Computed values

Formula  Space group  System  Method  Remark  Result  measured
IrBa<sub>2</sub>O<sub>4</sub>  I4/mmm, tetragonal  -  r2SCAN+rVV10  the magnetic order is undecided  largest atomic moment 0.24 μB; magnetisation 0.00 T; size of the spin polarisation at Fermi level 0.00 %; lead of parallel spins over the best other order -2 meV per magnetic atom  ordered moment 0.34 μB (for Ir, muon spin rotation)
ordered MgTe<sub>0.25</sub>Se<sub>0.75</sub>  R-3m, rhombohedral  -  DFT-HSE06  -  calculated band gap 1.15 eV  -
Au<sub>2</sub>Pt  P-3m1, trigonal  -  DFT-r2SCAN  -  density 19.56 g/cm³; energy above competing phases 15 meV/atom; cohesive energy 4.13 eV/atom; states at Fermi level 0.41 per eV per atom  -
(111) double perovskite Ca₂ScTaO₆ surface  -  -  DFT-r2SCAN  -  surface energy 1.41 J/m2  -
VPd3  Pm-3m  (221) surface  DFT-r2SCAN  -  surface energy 1.78 J/m2  -
B8 AlP  -  fluorine interstitial  DFT-r2SCAN  with the framework broken  binding energy of one added F atom 2.47 eV  -
ordered TlTe<sub>0.5</sub>S<sub>1.5</sub>(010) surface  Pnma, orthorhombic  -  HSE06, as a correction to r2SCAN+rVV10  -  ionisation energy by HSE06 at the most stable face 4.87 eV; electron affinity by HSE06 3.16 eV  -
Nb<sub>2</sub>Ta<sub>4</sub>C<sub>5</sub>  C2/m, monoclinic  -  DFT (LDA)  -  bulk modulus 290 GPa  -